cubic calcium zirconium trioxide (#221) / optB88-vdW / volume 14 Å³ per atom; vs experimental value: volume 12.99 Å³/atom (diffraction)